DFT results

crystal	space group	system	expt.	method	calculated energy gap [eV]
stishovite (SiO2)	P42/mnm	-	optical gap 8.75 eV (single crystal, 290 K, optical absorption threshold)	DFT-LDA	5.39
Al₅P₂As₃ (100) surface	Imm2, No. 44	5.9 Å thin film	-	GGA-PBEsol	0.23
TiMoCo	Ima2, No. 46	-	-	GGA-PBEsol	0.00
cubic BaCl₂	-	-	-	HSEsol	6.64
Zn4TeS2Se	Pm	-	-	PBE+D3	0.69
W₂Zr₂S₆TeSe	-	sheet	-	r²SCAN	0.00
BaGeF₆ (112̄0) surface	R3̄m, No. 166	11.2 Å thin film	-	vdW-DF-cx	5.54
SiGeO₄	P6₃, No. 173	-	-	r2SCANh	5.62
BiSb₃Se₂Te₄	Pm, No. 6	-	-	HSE06@PBE	0.42
PtAgCuZn (110) surface	Pmm2, No. 25	8.9 Å thin film	-	GGA-PBEsol	0.00
ZrPtSi	Pnma	-	-	r²SCAN	0.00
CoP (001) surface	Pnma, No. 62	10.9 Å thin film	-	GGA-PBE	0.00
Al₂BAs₃ (112̄0) surface	P3m1, No. 156	7.7 Å thin film	-	HSE	1.52
3C-SiC	F-43m	-	band gap 2.3 eV (3C, indirect)	r²SCAN	1.73
Sb2BiBrI2	P21	(100) surface, 8.7 Å film	-	HSE06@PBE	1.82
Ba₃GaN₃	-	(0001) film, with a thickness of about 8 Å, orientation given in the ordered crystal's own axes	-	GGA-PBEsol	0.60
Fe₃Ni₂Au₃	P2/m, No. 10	-	-	DFT-LDA	0.00
Cd₃S₂Se	Cm, No. 8	-	-	PBE+D3(BJ)	0.82
WMoSe₂Te₂	Cm, No. 8	-	-	HSE06@PBE	1.16
Bi	-	(11-20) film, with a thickness of about 14 Å	-	HSEsol	0.00
MgZnO2	R3m	(11-20) surface, 6.5 Å film	Mg0.5Zn0.5O (alloy): band gap 4.5 eV (film, metastable solid solution)	HSE06@PBE	3.79
Pb₂SSe (112̄0) surface	R3̄m, No. 166	8.6 Å thin film	bulk PbS0.5Se0.5 (alloy, Fm-3m): band gap 0.33 eV (300 K)	GGA-PBEsol	1.22
WSSe	P3̄m1, No. 164	sheet, layer number N = 1	WSSe (P3m1): optical gap 1.9 eV (film, 1 layer, 0 K, photoluminescence)	DFT-LDA	1.71
RuNiSi₂ (100) surface	Pmn2₁, No. 31	7.5 Å thin film	-	HSE	0.00
BiSbTe3	R3m	sheet, 1 layer	-	RPBE+D3	0.94
ZnCdIn4S8	F-43m	-	-	PBEsol+D3	1.30
In	P63/mmc	(0001) surface, 8.3 Å film	bulk In (I4/mmm): band gap 0 eV (a metal, no gap)	GGA-PBEsol	0.00
w-BN (112̄0) surface	-	7.6 Å thin film	bulk BN (hexagonal, P63/mmc): band gap 6.4 eV (approximate)	GGA-PBEsol	3.90
Te₄TiGeO₁₂	P1̄, No. 2	-	-	HSE	4.55
Mg₂Ge₂C₂SeS	Fmm2, No. 42	-	-	PBE+D3	0.51
monoclinic ZrO2	P21/c	(010) surface, 5.2 Å film	bulk ZrO2 (P21/c): band gap 5.5 eV	HSE06@PBE	3.69
Mg₂SnGeO₄	Pm, No. 6	-	-	r²SCAN	2.02